{"formula": "orthorhombic Ga3Be2Co6Ti", "sg": "No. 71", "xc": "DFT (r2SCAN)", "volume per atom [Å³ per atom]": 10.9}
{"formula": "trigonal IrRhAg2S4", "sg": "No. 164", "case": "temperature: 300, mass of: Rh, mass: 27.0", "xc": "Boltzmann equation in the hybrid HSE06, with Rh's mass set to 27", "direction-averaged lattice thermal conductivity κ_lat at 300 K from the HSE06 phonon BTE with one element's atomic mass altered [W/m·K]": 25.29, "κL along the highest-κL direction with one element's mass modified (BTE, HSE06, 300 K) [W/m·K]": 29.83, "smallest eigenvalue of κ_lat (HSE06, phonon BTE, T = 300 K, one element's mass altered) [W/m·K]": 16.20, "lattice thermal conductivity anisotropy ratio κ_max/κ_min at 300 K (BTE, HSE06, one element's mass changed)": 1.84, "average isotopically pure lattice thermal conductivity at 300 K (BTE, HSE06, atomic mass of one element changed) [W/m·K]": 25.75, "average phonon linewidth-to-frequency ratio at 300 K from the HSE06 Boltzmann transport equation with the mass of one element altered [%]": 1.26}
{"formula": "spinel Co3Se4", "sg": "No. 227", "xc": "DFT (r2SCAN)", "K0 [GPa]": 89}
{"formula": "triclinic Ti3Cu3Li5GeO12", "sg": "No. 2", "xc": "r2SCANh", "calculated E_gap [eV]": 2.35}
{"formula": "gamma-In2Se3", "xc": "r2SCAN+rVV10", "volume per atom [Å³ per atom]": 29.0, "measured": "volume = 28.22 Å³/atom (diffraction)"}
{"formula": "Ca7Pd3O12", "sg": "C2", "xc": "DFT (r2SCAN)", "enthalpy of formation [eV/atom]": -2.29}
{"formula": "Lu2O3", "sg": "Ia-3", "case": "temperature: 300", "xc": "DFT (r2SCAN)", "phonon thermal conductivity along the c axis at 300 K from r2SCAN Boltzmann transport calculations [W/m·K]": 13.81, "measured": "thermal conductivity = 12.2 W/(m K) (undoped)"}
{"formula": "trigonal V5K3O14", "sg": "No. 157", "case": "temperature: 300", "xc": "Boltzmann equation in PET-MAD, on a structure that the potential relaxed and DFT didn't", "MLIP-predicted mean relative line width of the phonon modes at 300 K from the Peierls-Boltzmann equation [%]": 11.97}
{"formula": "tetragonal OsCo2Ge4", "sg": "No. 98", "xc": "DFT (r2SCAN)", "volume per atom [Å³ per atom]": 14.8}
{"formula": "Th(CN2)2", "sg": "Fddd", "xc": "DFT (r2SCAN)", "optical dielectric constant calculated with r2SCAN": 4.81}
{"formula": "TiGe3O8", "sg": "Cmmm", "case": "temperature: 300", "xc": "DFT (r2SCAN)", "max. principal κL (300 K, BTE, r2SCAN) [W/m·K]": 29.40, "directionally averaged lattice thermal conductivity κl at 300 K for a monoisotopic composition (Peierls–Boltzmann equation, r2SCAN) [W/m·K]": 24.34, "Γ_4ph/Γ_total of heat-carrying phonons at 300 K (r2SCAN, BTE) [%]": 3.7, "phonon MFP at 50% of cumulative κL at 300 K from the Boltzmann transport equation with r2SCAN [nm]": 45.5, "κph,a (300 K, r2SCAN BTE) [W/m·K]": 20.94, "κL along b at 300 K (r2SCAN, phonon BTE) [W/m·K]": 20.70}
{"formula": "ScRh2In", "sg": "P4/mmm", "case": "(211) surface", "xc": "DFT (r2SCAN)", "workfunction [eV]": 4.17}
{"formula": "tetragonal VPbO3", "case": "temperature: 300", "xc": "Boltzmann equation in r2SCAN+U", "remark": "without scattering by spins", "average lattice thermal conductivity at 300 K from the Boltzmann transport equation with r2SCAN+U [W/m·K]": 11.52, "lattice thermal conductivity along the least conductive direction at 300 K (r2SCAN+U) [W/m·K]": 7.79, "lattice thermal conductivity anisotropy κ_max/κ_min at 300 K (r2SCAN+U)": 1.7}
{"formula": "Mn5Sc2S8", "sg": "I-4m2", "xc": "DFT (r2SCAN)", "magnetic moment per atom [μ_B/atom]": 0.00}
{"formula": "monoclinic Mo2TaY5O16", "sg": "No. 13", "xc": "hybrid DFT (HSE06)", "calculated Eg^dir [eV]": 2.88}
{"formula": "cubic SrCsAsO3", "sg": "No. 198", "xc": "DFT (r2SCAN)", "shear modulus [GPa]": 13, "Young modulus [GPa]": 34}
{"formula": "tetragonal HgCuAgGeTe4(114) surface", "sg": "No. 82", "xc": "r2SCAN+rVV10", "γ_surf [J/m²]": 0.46}
{"formula": "monoclinic Zr3La2N6", "sg": "No. 12", "xc": "hybrid DFT (HSE06)", "volume per atom [Å³ per atom]": 15.2}
{"formula": "hexagonal Cu2Ba(10-12) surface", "sg": "No. 191", "xc": "r2SCAN+rVV10", "workfunction [eV]": 2.66}
{"formula": "Fe6Si6H", "sg": "P3", "case": "double counting: fixed, bands: r2scan, kelvin: 600", "xc": "r2SCAN+DMFT at 600 K with a fixed double counting, paramagnetic, with an assumed rate for phonons", "ρ(T = 600 K) calculated within DMFT [μΩ-cm]": 505}
{"formula": "Ga4Al2P4S3", "sg": "Pmn21", "case": "(100) surface", "xc": "DFT (r2SCAN)", "γ_surf [J/m²]": 0.77}
{"formula": "trigonal PrCa2As2Br", "sg": "No. 164", "xc": "r2SCAN+rVV10", "mass per unit volume [g/cm^3]": 4.47, "energy relative to the most stable decomposition products [meV per atom]": 20}
{"formula": "orthorhombic Ga5As5H5IBr4", "sg": "No. 31", "xc": "hybrid DFT (HSE06)", "calculated E_gap [eV]": 2.82}
{"formula": "tetragonal V2ZnK2O7(001) surface", "sg": "No. 113", "xc": "r2SCAN+U", "valence band maximum below the vacuum level [eV]": 4.52}
{"formula": "NbCuGaAl", "sg": "Pmmm", "case": "(101) surface", "xc": "DFT (r2SCAN)", "γ_surf [J/m²]": 2.13}
{"formula": "orthorhombic CrPdLiO4", "sg": "No. 74", "xc": "r2SCAN+U", "shear modulus [GPa]": 22, "Young modulus [GPa]": 59}
{"formula": "trigonal CoFe2", "sg": "No. 164", "xc": "DFT (r2SCAN)", "mass per unit volume [g/cm^3]": 8.24, "energy relative to the most stable decomposition products [meV per atom]": 49, "energy of cohesion [eV/atom]": 4.80, "D(EF) [per eV per atom]": 0.35}
{"formula": "rhombohedral Y2CS", "sg": "No. 166", "case": "wavelength: 850, thickness: 600, diameter: 5, bias: 1.2, gap: HSE06, bands: hse06", "xc": "AMSET (on HSE06's bands)", "μn (photodiode) [cm2/V·s]": 566.2, "hole mobility in the photodiode [cm2/V·s]": 144.8}
{"formula": "Ti2O2Te", "sg": "P42/nmc", "xc": "r2SCAN+U", "K0 [GPa]": 117}
{"formula": "rhombohedral La2Ca2TeSe3", "sg": "No. 166", "xc": "r2SCAN+rVV10", "enthalpy of formation [eV/atom]": -2.11}
{"formula": "tetragonal In3La4", "sg": "No. 139", "xc": "DFT (r2SCAN)", "shear modulus [GPa]": 19, "Young modulus [GPa]": 49}
{"formula": "pyrochlore Ti2Y2O7", "xc": "HSEsol", "enthalpy of formation [eV/atom]": -3.61, "measured": "formation enthalpy = -3870 kJ/mol (powder, 298.15 K, oxide melt solution calorimetry)"}